Computed values

VMn4CdO8 (C2) was studied in PBE+U, where its maximum site-projected spin moment equals 4.620 Bohr magnetons. spinel Mg₂VO₄ (opposite spins on successive (001) layers) was studied in PBEsol+U, where its maximum site-projected spin moment equals 1.138 Bohr magnetons. orthorhombic Au5 C4 Eu2 (Fmmm) was studied in PBE+U, where its maximum site-projected spin moment equals 6.750 Bohr magnetons. rhombohedral Mn1 P1 Se3 (R3̄) was studied in rSCAN, where its maximum site-projected spin moment equals 4.238 Bohr magnetons. Experimentally, it has an ordered moment of 4.666 μB (layered rhombohedral, powder, for Mn, 15 K, neutron magnetic PDF).